Computed values

compound, space group, system, lab value, theory, remark, result
InGaAlP3, C222, -, -, PW91, -, hole mass (harmonic mean over directions) 0.249 m_e
trigonal MoW3S7Se, P3m1, "-1.5% uniaxial deformation along [1-100], cell otherwise fixed", -, PBE+D3(BJ), -, "hole mass (harmonic mean over directions) 0.888 m_e; energy relative to the unstrained cell 3.251 meV/atom; uniaxial stress, positive in tension -3.812 GPa"
trigonal Zn3CdS4, P3m1, +1.5% equibiaxial strain in (0001), -, DFT (PBEsol), -, "hole mass (harmonic mean over directions) 0.529 m_e; energy relative to the unstrained cell 3.367 meV/atom; mean in-plane stress, positive in tension 1.916 GPa"
monoclinic GeSi2O6, C2, -1% equibiaxial strain in (001), -, mBJ, doubtful, hole mass (harmonic mean over directions) 4.195 m_e
rhombohedral TiMg2GeO6, R3, 10 GPa, -, DFT (PBE), -, hole mass (harmonic mean over directions) 1.530 m_e
BiFeO3, P4mm, "+1.6% biaxial strain in the (001) plane, other dimensions held", -, rev-vdW-DF2, doubtful, hole mass (harmonic mean over directions) 2.881 m_e
rhombohedral Al5PAs4, R3m, -0.5% equibiaxial strain in (0001), -, DFT (PBEsol), -, "hole mass (harmonic mean over directions) 0.272 m_e; energy relative to the unstrained cell 0.612 meV/atom; mean in-plane stress, positive in tension -0.831 GPa"
TiSiO4, P2, +3% biaxial strain in the (100) plane, -, PBEsol+U, doubtful: the result may have an error that comes from the set-up or the analysis, hole mass (harmonic mean over directions) 1.958 m_e
monoclinic AlGa2InO6, Cm, -, -, DFT (PBE), -, hole mass (harmonic mean over directions) 3.008 m_e
fluorite CdF2, Fm-3m, at 12 GPa, -, PBE+D3, -, hole mass (harmonic mean over directions) 2.721 m_e
Cu2InAlO4, P-3m1, -, -, DFT (PBEsol), doubtful, hole mass (harmonic mean over directions) 3.291 m_e
tetragonal GeSi3O8, P-4, -, -, DFT (PBE), doubtful, hole mass (harmonic mean over directions) 5.988 m_e
Li4MoCrO8, Amm2, "-2.4% uniaxial strain along [010], other dimensions held", -, DFT (PBEsol), -, "hole mass (harmonic mean over directions) 1.858 m_e; energy relative to the unstrained cell 2.319 meV/atom; uniaxial stress, positive in tension -2.330 GPa"
chalcopyrite lithium gallium telluride, -, -, melting point = 940 K (conventional and high-speed thermal analysis with static tensimetry), DFT (r2SCAN), -, hole mass (harmonic mean over directions) 0.363 m_e; melting point 951.8 K
AgTaO3, Pm-3m, -1% biaxial strain in the (001) plane, -, DFT (PBEsol), doubtful, hole mass (harmonic mean over directions) 1.596 m_e
trigonal TiSi3C4, P3m1, -, -, vdW-DF2, -, hole mass (harmonic mean over directions) 0.756 m_e